According to DFT-PBE, the (100) facet of Al6Cu (space group C2/m) (8.9 Å thick film) (remark: doubtful) has an electronic DOS in a window of about ±0.2 eV centered on the Fermi energy of 0.353 states/eV per atom.
According to DFT-r2SCAN, the Sn_{Ga} defect in GaIn3Se4 (space group P3m1) (on 1 of 4 sublattice sites) (remark: doubtful: the moment doesn't fit the electron count, so bands are partly filled on this k-mesh) has a total magnetic moment per cell of 0.555 μB and a largest atomic spin magnetic moment of 0.102 μB.
According to LAK, a neutral V vacancy in C15 TaV2 (space group Fd-3m) (24-atom cell, V-rich) (remark: doubtful: it includes the strain energy of another functional's geometry) has a defect formation enthalpy ΔHf of 2.6 eV.
According to DFT-PBE, the Sn_{Bi} defect in Bi2LaO4Br (space group P4/mmm) (dopant: Sn, 12.5%) (remark: doubtful) has a total magnetic moment per cell of 0.999 μB.
At the DFT-PBEsol level, Nb2Ti2CN3 (space group I4/mmm) shows an a of 4.330 Å and a lattice parameter c of 8.616 Å.
According to r2SCAN+SOC, Ca5Ba (space group C2/m) has a calculated energy band gap of 0.0 eV.
According to HSE06@PBE, the (100) facet of CdCaF4 (space group C2/m) (12.5 Å thick film) has a calculated minimum direct band gap of 6.489 eV.
At the PBE0@PBE level, the O_{i}^0 defect in ZrK2O3 (space group Pnma) (24-atom supercell) shows a calculated largest energy gap near the Fermi level of 6.156 eV and a calculated energy gap between occupied and unoccupied states of 6.156 eV.
According to DFT-r2SCAN, the As_{N} defect (site 1 of 4) in InGa2N3 (space group R3) (on 1 of 12 sublattice sites) has a substitution energy of 1.4 eV.
At the DFT-PBE level, the (100) surface of ZrSiS (space group P4/nmm) (8.8 Å film) (remark: doubtful: it includes the strain energy of another functional's geometry) shows a surface energy γ of 1.6 J m⁻².
At the PET-OMAD-S (machine-learned potential) level, the (100) facet of Mo3W2 (space group C2/m) (12.9 Å thick film) shows a surface energy γ of 3.2 J m⁻².
According to DFT-PBEsol, the (110) facet of ZnFe2LiAs2 (space group Pmma) (3.8 Å thick film) (remark: doubtful) has a vacuum work function of 4.4 eV.
At the PET-MAD-S 1.6 (machine-learned potential) level, Al2Ga3In3Sb8 (space group Cm) shows a B0 of 46 GPa.
According to PBEsol+D3, Si8C7N (space group Fmm2) (two dopants in close proximity) (remark: doubtful: it includes the strain energy of another functional's geometry) has an E_int of the pair (< 0 for attraction) of 0.435 eV.
According to DFT-PBE, the (10-10) facet of wurtzite InSb (8.1 Å thick film) has an electron affinity of 3.9 eV. Experiment gives InSb (cubic, F-43m) an electron affinity of 4.59 eV.
At the GW (G0W0@PBE) level, AlGaO3 (space group R3c) shows a calculated energy band gap of 6.5 eV. Experiment gives AlGaO3 (alloy, R-3c) a band gap of 6.45 eV (film, XPS energy-loss onset).
According to revPBE+D3(BJ), the (110) facet of Sb2AsS2 (space group C2/m) (14.7 Å thick film) has an electron affinity of 4.8 eV.
According to PET-OMat-S+D3(BJ) (machine-learned potential), a sheet of WMoSe4 (space group Pmma) (1 layer) has a cleavage energy of 0.5 J m⁻².
At the DFT-PBE level, the (010) facet of Ga3As2Sb (space group Imm2) (18.8 Å thick film) shows an average nearest-neighbour interatomic distance of 2.526 Å, a separation of the film's two opposite outermost atomic planes of 17.23 Å and a smallest interatomic separation of 2.495 Å.
According to MACE-MPA-0+D3(BJ) (machine-learned potential), Sn3SiGe2N8 (space group Pm) has a formation energy of -0.2 eV atom⁻¹.
According to MACE-MPA-0 (machine-learned potential), a neutral Se interstitial in NbWSe4 (space group P-6m2) (54-atom cell, from the pure elements) (remark: doubtful: it includes the strain energy of another functional's geometry) has a defect formation enthalpy ΔHf of 3.0 eV.
According to DFT-PBE, the (100) facet of NiHfSi2 (space group Pmn21) (3.9 Å thick film) has an electronic DOS in a window of about ±0.2 eV centered on the Fermi energy of 0.432 states/eV per atom.
At the DFT-PBE level, PbSO3 (space group P21/m) (remark: doubtful: it includes the strain energy of another functional's geometry) shows a formation energy of -1.3 eV atom⁻¹. Experimentally, PbSO3 (phase not stated) has a formation enthalpy of -669.9 kJ/mol (298 K).
At the HSE06@PBE level, the (001) surface of Mg4ZnO5 (space group Immm) (22.1 Å film) shows an ionization potential of 5.9 eV.